NbS2Cl2 (space group C2/m, monoclinic)
functional: PBE+D3(BJ)
atomic volume: 21.1 Å³/atom
lab value: volume 21.90 Å³/atom (diffraction)

KAsTe2 (space group P4/mbm, tetragonal)
functional: PET-MAD-S 1.6 (machine-learned potential)
atomic volume: 34.2 Å³/atom

Nb2WMo2 (space group I4/mmm, tetragonal)
functional: PET-OMat-S (machine-learned potential)
atomic volume: 16.8 Å³/atom

SnGe3 (space group P6_3mc, hexagonal)
functional: PBE
atomic volume: 26.9 Å³/atom

SrCu2O2 (space group I4_1/amd, tetragonal)
functional: PBE+D4
atomic volume: 14.9 Å³/atom

MgZn5O6 (space group P31m, trigonal)
functional: rigid-ion Morse (force field)
atomic volume: 11.7 Å³/atom

CrTaN2 (space group P4/mmm, tetragonal), spins ferromagnetic
functional: PBE
atomic volume: 10.0 Å³/atom

TaWCo6 (space group P-6m2, hexagonal)
functional: LDA
atomic volume: 11.0 Å³/atom